Simulation summary

tetragonal CoNiZnSn (space group No. 99), -2.4% biaxial strain in the (001) plane
functional: DFT-LDA
mean density of states in a window of roughly ±0.2 eV centred on E_F: 0.704 states/eV per atom
spin polarization near the Fermi level: -5.84 %
maximum local spin moment: 0.458 μ_B

K4CdP2 (space group R-3m), +3% uniaxial strain along [0001]
functional: DFT (PBE)
calculated E_g (direct): 1.052 eV

hexagonal GdAl3B3 (space group No. 194)
functional: PBE+U
total magnetic moment per atom: 0.00 Bohr magnetons per atom

PbO, 2D form, on the lattice of SnO
functional: DFT (PBEsol)
remark: doubtful: it relaxed to a cell whose proportions differ from the given one's by over 8%
harmonic mean of the directional hole effective masses: 2.488 m_0

MgBr2, 2D form
functional: DFT (PBEsol)
unit-cell parameter a: 3.814 Å
average nearest-neighbour interatomic distance: 2.666 Å
thickness between the outermost atoms: 3.007 Å

tetragonal KLaSn2O6 (space group No. 123)
functional: PBEsol+U
elastic stiffness coefficient c33: 300.6 GPa
elastic stiffness coefficient c44: 76.92 GPa
ν (Hill average): 0.264
longitudinal sound speed in the polycrystalline material: 6.573 km/s
S-wave velocity of the polycrystalline material: 3.720 km/s
Debye temperature Θ_D from the average sound velocity: 519.0 K

rhombohedral MgGa2As2 (space group No. 166)
functional: PET-MAD-S 1.6 (machine-learned potential)
heat of formation: -0.42 eV atom⁻¹

trigonal Ti2W3CN4 (space group No. 156)
functional: revPBE
remark: doubtful: it includes the strain energy of another functional's geometry
heat of formation: -0.64 eV atom⁻¹

InGa3NAs3 (space group Pmm2)
functional: PET-OMAD-S+D3(BJ) (machine-learned potential)
lowest zone-center optical phonon frequency (negative if imaginary): 60.01 cm^-1

rhombohedral ZnAl2P2I2 (space group No. 160), at 4 GPa
functional: r2SCAN+rVV10
mean density of states in a window of roughly ±0.4 eV centred on E_F: 0.341 states/eV per atom

D022 TaAl3 (space group No. 139)
functional: DFT-LDA
average volume per atom: 15.2 Å3/atom
measured: volume 15.75 Å³/atom (293 K, diffraction)

rhombohedral HfCrCN (space group No. 160)
functional: vdW-DF-cx
remark: doubtful: it includes the strain energy of another functional's geometry
heat of formation: -0.96 eV atom⁻¹

hexagonal ZnSe
functional: DFT (PBEsol)
remark: without LO-TO splitting
highest optical phonon frequency at Γ: 212 cm^-1
measured: ZnSe (zinc blende, F-43m): highest zone-centre phonon 205 cm⁻¹ (powder, 300 K, Raman scattering)

orthorhombic Zr3NbO8 (space group No. 47)
functional: r2SCAN meta-GGA
remark: doubtful
mean density of states in a window of roughly ±0.4 eV centred on E_F: 0.330 states/eV per atom

cubic Ag (space group No. 225), at 3 GPa
functional: r2SCAN meta-GGA
calculated electronic band gap: 0.00 eV
measured: Ag (Fm-3m) at ambient pressure: band gap 0 eV (a metal, no gap)

rhombohedral CdZnSeTe (space group No. 160), +1.5% uniaxial strain along [1-100]
functional: Stillinger-Weber (force field)
remark: without LO-TO splitting
highest optical phonon frequency at Γ: 296 cm^-1

orthorhombic RuPd2Co3Si3 (space group No. 38), +2.25% shear strain between [001] and [100]
functional: DFT (PBEsol)
mean density of states in a window of roughly ±0.2 eV centred on E_F: 0.882 states/eV per atom
spin polarization near the Fermi level: -29.72 %
maximum local spin moment: 0.778 μ_B
elastic strain energy: 1.913 meV/atom
shear stress component: 2.221 GPa

tetragonal TiSi (space group No. 129)
functional: WC
mean density of states in a window of roughly ±0.2 eV centred on E_F: 1.036 states/eV per atom

BC8 C
functional: TPSS
average volume per atom: 5.6 Å3/atom
measured: C (Fd-3m): volume 5.67 Å³/atom (313 K, diffraction)

trigonal RhRu2Al3 (space group No. 164)
functional: DFT-LDA
mean density of states in a window of roughly ±0.2 eV centred on E_F: 0.508 states/eV per atom

rhombohedral ScIn2GaO6 (space group No. 146), -1.2% biaxial strain in the (0001) plane
functional: DFT (PBE)
lowest zone-center optical phonon frequency (negative if imaginary): 128.8 cm^-1

cubic Mn (space group No. 229)
functional: PW91
remark: not the ground state
elastic stiffness coefficient c12: 241.8 GPa
elastic stiffness coefficient c44: 130.2 GPa
maximum local spin moment: 0.860 μ_B
ν (Hill average): 0.406
measured: Mn (I-43m): ordered moment 1.7 μB (for Mn); Mn (cubic): Poisson's ratio 0.24

orthorhombic LiCo2O4 (space group No. 74)
functional: PET-OMat-S (machine-learned potential)
average volume per atom: 9.4 Å3/atom

monoclinic Cu2IrAg (space group No. 12)
functional: DFT (PBEsol)
average volume per atom: 13.6 Å3/atom

KMgYN2 (space group P-4m2), at 4 GPa
functional: DFT (PBEsol)
low-frequency dielectric constant: 9.8

HfSiC2 (space group P3m1)
functional: DFT (PBE)
heat of formation: -0.09 eV atom⁻¹

HfSnSi2O8 (space group I-4m2)
functional: LAK
CBM effective mass: 0.45 m_0

GaGe2SbS5, 2D form, on the lattice of ScGe2SbS5
functional: DFT (PBE)
remark: doubtful
conduction band minimum below the vacuum level: 4.64 eV

InGaC3N6 (space group R3c)
functional: HSE06@PBE
calculated electronic band gap: 3.18 eV

tetragonal Ba2PbZr3O9 (space group No. 123), at 7.5 GPa
functional: DFT (PBEsol)
CBM effective mass: 0.55 m_0

rock-salt YTe (space group Fm-3m)
functional: DFT-LDA
mean density of states in a window of roughly ±0.2 eV centred on E_F: 0.529 states/eV per atom
mean Fermi velocity ⟨v_F⟩: 8.371 10⁵ m/s
G_H: 28.19 GPa
Young's modulus E in the Hill approximation: 75.12 GPa
elastic stiffness coefficient c11: 194.2 GPa
elastic stiffness coefficient c12: 15.06 GPa

monoclinic ScAlN2 (space group No. 12), -0.8% biaxial strain in the (010) plane
functional: DFT (PBEsol)
elastic strain energy: 2.062 meV/atom
direction-averaged in-plane stress σ_ip (positive for tension): -4.295 GPa